First-principles data

r2SCAN gives Sc8Ge3SbTe4 [R-3m, no. 166] a single-crystal elastic constant C11 of 131 GPa, a single-crystal elastic constant C12 of 38.2 GPa, a single-crystal elastic constant C13 of 45.9 GPa, a single-crystal elastic constant C33 of 120 GPa, a single-crystal elastic constant C44 of 53.9 GPa and a single-crystal elastic constant C14 of -13.7 GPa.
HSE06 predicts that AgAlGeSe4 [I-4, no. 82] has a calculated smallest valence-to-conduction band separation at the same k-point of 2.60 eV and a calculated band gap including spin-orbit coupling of 2.47 eV. As measured, AgAlGeSe4 (phase not stated) has a band gap of 2.02 eV.
r2SCAN predicts that SrPd5Bi2 [Immm] has a DOS(EF) of 0.47 per eV per atom.
r²SCAN+rVV10 predicts that (NH4)2C4O4 [C2/m] has a mean atomic volume of 9.0 Å3/atom. When it is measured, the volume is 9.35 Å³/atom (diffraction).